DFT results

formula; space group; theory; volume per atom [Å^3/atom]; lab value
Ga₂InO₆Sc; R3, no. 146; MACE-MPA-0 (machine-learned potential); 11; -
cubic F₃KMn; -; DFT (PBEsol); 14; volume 14.70 Å³/atom (298 K, diffraction)
CN₅Zr₆; C2/m, no. 12; DFT-LDA; 12; -
Cs₂FI; P4/mbm, no. 127; DFT (PBE); 43; -
SSe₂TeZn₄; Cm, no. 8; DFT (PBE); 25; -
D022 NbNi₃; -; PET-OMat-S (machine-learned potential); 12; volume 12.14 Å³/atom (diffraction)
Ge₂PbSi₁₆Sn; Pm, no. 6; DFT (PBE); 22; -
Hf2NbTi2C5; Imm2; DFT (PBEsol); 11; -
Pb₂SeTe; Cm, no. 8; DFT (PBEsol); 31; -
C₂TaV; P4/mmm, no. 123; SevenNet-l3i5 (machine-learned potential); 10; -
AlCoRhTi; P4mm, no. 99; MACE-MPA-0 (machine-learned potential); 13; -
MgZn3F8; Immm; DFT (PBEsol); 11; -
SnSiGeO6; P1; DFT (PBEsol); 14; -
AlCa₄Li₇; P2/m, no. 10; DFT (PBEsol); 26; -
C54 Ge₂Ti; -; PET-MAD-S 1.6 (machine-learned potential); 16; volume 15.97 Å³/atom (diffraction)
Au3In2Ga4; P-3m1; MACE-MPA-0 (machine-learned potential); 22; -
GePt₂Si; Pmc2₁, no. 26; DFT-LDA; 15; -
CoFeP; Pnma, no. 62; DFT (PBEsol); 10; -
Al₂GaInSb₄; Pmm2, no. 25; MACE-MPA-0 (machine-learned potential); 31; -
Au₃Na₂; Immm, no. 71; PET-MAD-S 1.6 (machine-learned potential); 23; -
NiPt; R3̄m, no. 166; DFT-LDA; 13; -
H₄KNaPd; I4̄m2, no. 119; PET-MAD-S 1.6 (machine-learned potential); 16; -
Ru3Ga; P63/mmc; DFT (PBE); 14; -
cubic perovskite BaNbO₃; Pm3̄m, no. 221; r2SCAN meta-GGA; 14; volume 13.18 Å³/atom (diffraction)